[RPA] CrB-type scandium monosilicide (Cmcm, no. 63), using the r²SCAN-relaxed structure: formation energy = -0.8 eV/atom
[G0W0@HSE06] tetrapotassium hexaniobate (Pna2₁, no. 33), using the r²SCAN-relaxed structure: calculated band gap = 5.1 eV; vs experimental value: band gap = 3.5 eV (layered compound)
[GGA-PBE] CeCoIn₅ (P4/mmm, no. 123): lattice constant a = 4.643 Å, lattice constant c = 7.562 Å; vs experimental value: a = 4.62, c = 7.56 Å (powder X-ray diffraction)
[MS2] dicadmium stannate (Pbam, no. 55): calculated least direct gap = 0.66 eV
[r2SCAN meta-GGA] L12 ScPt₃ (Pm3̄m, no. 221): cohesive energy = 6.39 eV per atom
[HSE06 hybrid DFT] Ga₄SnS₇ (Pc, no. 7): volume = 24 Å³/atom; vs experimental value: volume = 22.91 Å³/atom (293 K, diffraction)
[BEEF-vdW] BaAg₂SnS₄ (I222, no. 23): volume = 27 Å³/atom; vs experimental value: volume = 24.78 Å³/atom (diffraction)
[r2SCANh] CeMoO₄Cl (Pc, no. 7) (remark: in its own antiferromagnetic order): net magnetic moment = 0.0 μB/atom
[HSE06+D3] strontium iron arsenide (I4/mmm, no. 139): calculated least direct gap = 0.55 eV
[r2SCAN+D3] Ca2Fe2O5 (Pnma): volume = 12 Å³/atom; vs experimental value: volume = 12.38 Å³/atom (diffraction)
[PET-MAD (a learned potential that was trained on r2SCAN), at its own relaxed structure and not DFT's] hexagonal Laves phase zirconium dialuminide: formation energy = -0.6 eV/atom; vs experimental value: formation enthalpy = -169 kJ/mol, or -0.584 eV per atom (give or take 0.023, at 298 K, by solution calorimetry)
[r2SCANh] cubic trivanadium silicide: spin moment of V = 0.23 μB